First-principles data

rVV10 gives HfSeTe (P3m1) (remark: without LO-TO splitting) a top zone-centre optical mode of 192 cm⁻¹. vdW-DF2 predicts that Rb3 Sb1 Se4 (I-43m) has a harmonic mean of the directional hole effective masses of 1.699 m₀. DFT (PBEsol) gives Pb1 S4 Si1 (I-4) an effective mass of electrons of 0.59 m₀. HSE06 hybrid DFT predicts that Z phase (TaCrN) (+1.5% (001) biaxial strain) has a calculated energy band gap of 0.0 eV. HSE06 hybrid DFT predicts that Al4PN3 (Pm-3m) has a harmonic mean of the directional hole effective masses of 0.420 m₀, a Voigt–Reuss–Hill shear modulus of 166.6 GPa, a Young's modulus (Voigt–Reuss–Hill average) of 392.5 GPa, a Γ-point frequency of the computational cell's topmost phonon branch of 719.2 cm⁻¹, a Poisson's ratio (Voigt–Reuss–Hill average) of 0.178 and a polycrystalline P-wave velocity of 10.80 km s⁻¹. r2SCAN meta-GGA predicts that ordered Ba0.5Sr1.5Zn (P4mm) has an a-axis length of 3.997 Å, a unit-cell edge length c of 14.60 Å, a ρ_calc of 3.780 g cm⁻³ and a mean nearest-neighbor separation of 3.385 Å. HSE06 hybrid DFT gives Cu1 Ti5 (Cmmm) an enthalpy of formation of 0.1 eV atom⁻¹. r2SCAN+SOC predicts that Cu2 Mg3 Pt1 (P4/mmm) has a density of states N(E) averaged over approximately E_F ± 0.2 eV of 0.305 states/eV per atom. DFT (PBEsol) predicts that Al1 Bi1 In3 P3 (R3m) has an enthalpy of formation of -0.1 eV atom⁻¹. DFT (PBEsol) gives Al2 As3 Bi1 Ga2 (Cmm2) an enthalpy of formation of -0.2 eV atom⁻¹. rMS-RPBEl predicts that In1 K1 Mo1 O8 W1 (P3m1) (remark: doubtful) has an effective mass of electrons of 3.04 m₀. PET-MAD-S 1.6 (machine-learned potential) predicts that La1 P1 Se1 Y1 (R3m) (remark: without LO-TO splitting) has a top zone-centre optical mode of 262 cm⁻¹. HSE06 hybrid DFT gives Ca1 Cs1 I6 La1 (P312) (remark: doubtful) an effective mass of electrons of 1.87 m₀. N12 gives Cs1 Li1 S2 Sn1 (C2/m) an orientationally averaged electronic relative permittivity ε_r,∞ of 4.867 and an orientationally averaged refractive index in the long-wavelength limit of 2.206. TASK gives Pb2GeSSe2 (I4mm) (on the lattice of Pb2SnSSe2) a calculated energy band gap of 1.5 eV. Measurements on MnNi2Ga (Fm-3m) find an ordered moment of 2.74 μB (L2_1, for Mn, extrapolated to 0 K, polarised neutron scattering). HSE06 hybrid DFT predicts that MnNi2Ga (Fm-3m) has a density of states N(E) averaged over approximately E_F ± 0.2 eV of 0.158 states/eV per atom, a spin polarization around the Fermi energy of 36.23 % and a largest on-site spin moment of 4.158 μ_B. HSE06 hybrid DFT predicts that As1 Be2 N3 (Cmc21) has a calculated min. direct gap of 5.380 eV. WC predicts that SrAg2S2 (P-3m1) has a V/N of 21 Å3/atom. PET-OMat-S (machine-learned potential) predicts that alpha-VIr (Cmmm) (+2.4% uniaxial strain along [010]) (remark: without LO-TO splitting) has a top zone-centre optical mode of 297 cm⁻¹. r2SCAN meta-GGA predicts that In1 Sc2 Zr1 (P4/mmm) (-2% (001) biaxial strain) has a density of states N(E) averaged over approximately E_F ± 0.2 eV of 0.873 states/eV per atom, a mean carrier speed at the Fermi energy of 3.000 10⁵ m/s and an average in-plane normal stress (+ tensile, − compressive) of -1.339 GPa. PET-OMAD-S (machine-learned potential) gives As2 Ga1 In5 Sb4 (C2) (+3% (001) biaxial strain) (remark: without LO-TO splitting) a top zone-centre optical mode of 205 cm⁻¹. DFT (PBEsol) gives Pb3CdSSe3 (Cm) a V/N of 26 Å3/atom. vdW-DF predicts that Al1 Cu2 Pt1 (P4/mmm) (remark: without LO-TO splitting) has a top zone-centre optical mode of 260 cm⁻¹. MACE-MPA-0 (machine-learned potential) predicts that Cu1 Li1 Pt2 (Pmmm) has a Voigt–Reuss–Hill shear modulus of 43.99 GPa, a Young's modulus (Voigt–Reuss–Hill average) of 117.0 GPa, a Poisson's ratio (Voigt–Reuss–Hill average) of 0.330, a polycrystalline P-wave velocity of 3.528 km s⁻¹, a v_t (polycrystal) of 1.776 km s⁻¹ and a Debye temperature from elastic wave velocities of 247.7 K. TM gives TaWV2S8 (Pmm2) (+2.4% biaxial strain in the (010) plane, other dimensions held) a magnetic moment per atom of 0.2 μB/atom. r2SCAN meta-GGA predicts that F6 Ga1 Ge1 Tl1 (P3) (remark: without LO-TO splitting) has a top zone-centre optical mode of 583 cm⁻¹. DFT (PBEsol) predicts that Ge1 Nb1 Ti1 (Pmm2) (remark: doubtful) has an isotropically averaged Drude plasma energy of 3.383 eV. Measurements on Ga3 P2 Sb1 (alloy, F-43m) find a highest zone-centre phonon of 335 cm⁻¹ (film, Raman scattering). DFT (PBEsol) predicts that Ga3 P2 Sb1 (I-4m2) (remark: without LO-TO splitting) has a top zone-centre optical mode of 344 cm⁻¹. r2SCAN meta-GGA gives B2 Mo1 W2 (P4/mbm) a density of states N(E) averaged over approximately E_F ± 0.2 eV of 0.403 states/eV per atom. DFT-LDA gives Ga1 Rh7 (Fm-3m) (uniaxial [001] strain of +1.6%) a density of states N(E) averaged over approximately E_F ± 0.2 eV of 1.086 states/eV per atom. PET-OMat-S (machine-learned potential) gives Ge1 La4 S2 Si1 (I-4m2) a V/N of 28 Å3/atom. DFT-LDA predicts that C1 Mo2 N2 Ti1 (I4mm) has a V/N of 10 Å3/atom.